Simulation summary

formula & space group & case & theory & remark & result & expt. \\
\hline
HfRh$_{3}$B & Pm$\bar{3}$m & Zr$_{Hf}$, 1 in 7 & HSE06 & - & energy of substitution 0.13 eV & - \\
CaLaAgTe3 & P21/m & (001) surface, 9.5 Å film & HSE12s & - & calculated direct band gap 1.476 eV & - \\
MgPb$_{3}$Sn$_{2}$Te$_{6}$ & P$\bar{1}$ & Bi$_{Te}$ (next to 3 Pb and 3 Sn), 1 in 18 & r2SCAN & - & unit cell dimension a 4.494 Å; unit-cell edge length b 9.074 Å; cell parameter along the c axis 10.11 Å; mean distance between the dopant and its 6 nearest neighbours 3.171 Å; volume change per atom -0.316 % & - \\
Y$_{6}$In$_{3}$O$_{2}$(101) & I4/mmm & 13.7 Å film & HSE06 & - & work function φ 2.62 eV & - \\
rock salt SrS(110) & - & 10.6 Å film & vdW-DF & - & surface energy per unit area 1.02 J m⁻² & - \\
La$_{2}$Rh$_{3}$PtP$_{4}$ & C222 & Au$_{Rh}$ (4-fold site), 1 in 9 & HSE06 & - & D(E) averaged from about 0.4 eV below to about 0.4 eV above E$_{F}$ 0.291 states/eV per atom & - \\
CaFe$_{2}$Si$_{2}$(101) & I4/mmm & 3.6 Å film & PBEsol & - & net magnetization 0.65 Bohr magnetons per atom & - \\
β-Nb$_{2}$C & P$\bar{3}$1m & N$_{C}$ (site 2 of 2), 1 in 9 & HSE06 & - & D(E) averaged from about 0.4 eV below to about 0.4 eV above E$_{F}$ 0.302 states/eV per atom & - \\
SrCoGe$_{2}$ & R$\bar{3}$m & v$_{Co}^{0}$, 32-atom cell, from the pure elements & r²SCAN+rVV10 & doubtful: it includes the strain energy of another functional's geometry & defect formation energy 0.55 eV & - \\
Mo$_{2}$C(11$\bar{2}$0) & R$\bar{3}$m & 8.9 Å film & PBEsol & - & surface energy per unit area 3.58 J m⁻² & - \\
Ga$_{2}$Al$_{3}$N$_{5}$ & Imm2 & - & PBEsol+D3 & doubtful & harmonic average of the effective mass of holes over crystal directions 0.874 mₑ & - \\
NpOI & P4/nmm & Te$_{I}$, 1 in 8 & rVV10 & doubtful & cell parameter along the c axis 9.063 Å & - \\
MgTi3C & Pm-3m & - & SG4 & - & D(E) averaged from about 0.4 eV below to about 0.4 eV above E$_{F}$ 0.657 states/eV per atom & - \\
ordered Rb0.2K0.8F & C2/m, no. 12 & - & PBEsol & - & lowest optical phonon frequency at Γ (imaginary shown as negative) 69.92 1/cm & - \\
PuOBr(100) & P4/nmm & 10.1 Å film & r2SCAN & - & E$_{vac}$ − E$_{VBM}$ 3.17 eV & - \\
Sr$_{4}$OCl$_{6}$ & P6$_{3}$mc & - & HSE06 & - & unit cell dimension a 9.509 Å; cell parameter along the c axis 7.265 Å & a = 9.451, c = 7.204 Å (293 K, diffraction) \\